DFT results

compound & symmetry & theory & result & experimental value \\
\hline
C15 ScIr$_{2}$ & Fd$\bar{3}$m, cubic & HSE06 & formation energy -0.83 eV per atom & formation enthalpy = -198.9 kJ/mol (powder, direct synthesis calorimetry) \\
NaCrSi2O6 & C2/c & r2SCAN & volume 10.5 Å³ per atom & volume = 10.47 Å³/atom (diffraction) \\
C16 Zr$_{2}$Ni & - & vdW-DF2 & lattice constant a 6.612 Å; lattice constant c 5.383 Å & a = 6.509, c = 5.259 Å (303 K, powder XRD) \\
alpha-rhodium(III) oxide & - & r2SCAN & formation energy -0.89 eV per atom & Rh2O3 (phase not stated): formation enthalpy = -383 kJ/mol (298 K) \\